Calculations on ZnSnO3 [C2/m] with SevenNet-l3i5 (machine-learned potential) yield a ΔHf of -1.5 eV per atom.

Calculations on TaReSi4 [C2/m] with PET-MAD-S 1.6 (machine-learned potential) yield a ΔHf of -0.4 eV per atom.

With r²SCAN, we obtain for Ag2Sb2TeSe3 [I4/mmm] a ΔHf of -0.1 eV per atom.

With revTPSS, we obtain for the (11-20) face of CdSnMoO6 [P312] (8.0 Å thick film) a calculated minimum direct band gap of 1.733 eV.

Calculations on CuAu-ordered InGaSb2 [P-4m2] with revTPSS yield a formation energy referenced to the F-43m phases of InSb and GaSb of 16.50 meV/atom.

With LDA, we obtain for an atomically thin sheet of Ga2SbAs [P4mm] (1 ML) (remark: doubtful) an electronic DOS in a window of about ±0.2 eV centered on the Fermi energy of 0.209 states/eV per atom.

With PBEsol, we obtain for K4ZnPAs [R3m] (remark: without LO-TO splitting) a maximum zone-center phonon frequency (no LO-TO splitting) of 395 cm⁻¹.

Calculations on CsCuO [Cmcm] with rev-vdW-DF2 yield a calculated minimum direct band gap of 1.112 eV.

Calculations on the (11-20) surface of LiGaGe [P63mc] (8.4 Å film) with PBEsol (remark: doubtful) yield an electronic DOS in a window of about ±0.2 eV centered on the Fermi energy of 0.106 states/eV per atom.

Calculations on the neutral point defect V_{Se} (site 1 of 3) in WMoSe3Te [P3m1] (24-atom cell, chemical potentials of the pure elements) with PET-OMat-S+D3(BJ) (machine-learned potential) yield an E_form of 3.6 eV.

When bulk Sn3N4 (Fd-3m) is measured, the band gap is 1.6 eV (powder, soft X-ray absorption and emission spectroscopy). With HSE06, we obtain for the (0001) face of β-tin(IV) nitride [P63/m] (3.4 Å thick film) a calculated minimum direct band gap of 2.465 eV.

Calculations on Ir2Cl3Br3 [Pm] with PBE yield a calculated widest band gap in the vicinity of the Fermi level of 1.199 eV and a calculated highest occupied to lowest unoccupied eigenvalue gap of 1.199 eV.

With AM05+SOC, we obtain for MgY2Ge2 [P4/mbm] an electronic DOS in a window of about ±0.4 eV centered on the Fermi energy of 0.319 states/eV per atom.

With PBE, we obtain for Si6CSn5 [Cm] an electronic DOS in a window of about ±0.4 eV centered on the Fermi energy of 0.386 states/eV per atom.

Calculations on an atomically thin sheet of Mo3Se2STe3 with r²SCAN yield a calculated band-gap energy of 1.5 eV.

Calculations on Pt3CoSi4 [P21/m] with PBE yield an electronic DOS in a window of about ±0.4 eV centered on the Fermi energy of 0.250 states/eV per atom.